Simulation summary

beta-InSe (P63/mmc) by r2SCAN+D4 (remark: without LO-TO splitting) => highest phonon wavenumber at q = 0 (without LO–TO splitting) 227 1/cm; vs experimental value: highest zone-centre phonon 227 cm⁻¹ (micro-Raman at room temperature)
InGaN2 (P-4m2), +1% biaxial strain in the (001) plane by DFT (LDA) (remark: without LO-TO splitting) => highest phonon wavenumber at q = 0 (without LO–TO splitting) 615 1/cm
Mo2W (P-3m1), (0001)-plane biaxial strain: +1.2% by DFT-r2SCAN (remark: without LO-TO splitting) => highest phonon wavenumber at q = 0 (without LO–TO splitting) 232 1/cm
KAgPdBr4 (Pmmm) by PET-OMAD-S (machine-learned potential) (remark: without LO-TO splitting) => highest phonon wavenumber at q = 0 (without LO–TO splitting) 263 1/cm